Formula & Space group & Case & Method & Remark & Result & experiment \\
\hline
Hf$_5$N$_6$Y & C2/m & (010) surface plane, t$_{film}$ = 14.5 Å & HSE06 & doubtful & average DOS within approximately ±0.2 eV of the Fermi level 0.280 states/eV per atom & - \\
Cd3Hg2ZnSe6 & Pm & As substituting for Se (site 5 of 6), 1 in 12 & r2SCAN+D3(BJ) & doubtful: the moment doesn't fit the electron count, so bands are partly filled on this k-mesh & total magnetization of the cell 0.524 Bohr magnetons; maximum spin magnetic moment on a single atom 0.140 Bohr magnetons & - \\
Ga$_2$STe & P6$_3$mc & sheet, 2 ML & HISS+SOC & - & computed band gap 1.20 eV & - \\
CGe$_4$Si & I$\bar{4}$m2 & gallium dopant on a germanium site (next to 2 C and 2 Ge), 1/20 substitution & LDA & - & ΔE$_{sub}$ -0.25 eV & - \\
Ge$_2$HfSi$_6$Ti$_3$ & C2 & neutral germanium vacancy (10-fold site), 36-site supercell, all Δμ = 0 relative to the elemental phases & r2SCAN+SOC & doubtful: it includes the strain energy of another functional's geometry & ΔE$_f$ 1.97 eV & - \\
CaGeIr$_2$Si & I4mm & neutral calcium vacancy, calculated in a cell of 25 atoms & r2SCAN & - & average DOS within approximately ±0.4 eV of the Fermi level 0.323 states/eV per atom & - \\
LaScC & Pmmn & Sr substituting for La, 1 in 12 & r2SCAN & - & ΔE$_{sub}$ 0.49 eV & - \\
Al$_3$N$_8$Sc$_5$ & P2/m & mercury dopant on an aluminum site (site 1 of 2), 1/6 substitution & r2SCAN+rVV10 & doubtful: the moment doesn't fit the electron count, so bands are partly filled on this k-mesh & total magnetization of the cell 0.875 Bohr magnetons; maximum spin magnetic moment on a single atom 0.177 Bohr magnetons & - \\
Ag$_8$Ga & I4/mmm & (110) surface plane, t$_{film}$ = 12.1 Å & HSE06 & - & computed band gap 0.00 eV & - \\
magnesium germanide & P4/nmm & - & HISS & - & average DOS within approximately ±0.4 eV of the Fermi level 0.195 states/eV per atom & - \\
CrITe$_2$ & C2/m & - & r2SCAN+D3(BJ) & - & average layer-to-layer distance 6.668 Å & - \\
Se$_6$SnTaTi & P3m1 & - & TASK & - & average DOS within approximately ±0.4 eV of the Fermi level 0.289 states/eV per atom & - \\
Ag$_4$InSc$_5$ & P4/mmm & neutral silver vacancy (site 2 of 2), calculated in a cell of 40 atoms & r2SCAN+D3(BJ) & - & average DOS within approximately ±0.4 eV of the Fermi level 0.854 states/eV per atom & - \\
SrAu2AgZn2 & P-3m1 & - & HSE06 & - & average DOS within approximately ±0.2 eV of the Fermi level 0.344 states/eV per atom & - \\
copper gallium oxide & Pna2$_1$ & - & PBEsol+U+D3 & - & computed widest DOS gap near the Fermi level E$_F$ 0.337 eV; computed energy of the lowest unoccupied state relative to the highest occupied state 0.337 eV & optical gap 1.47 eV (at an unstated temperature, by diffuse reflectance, on a powder) \\
Ta4NbV3C8 & Pmm2 & - & r2SCAN & - & unit-cell parameter a 3.094 Å; unit cell dimension b 8.728 Å; cell parameter along the c axis 6.169 Å & - \\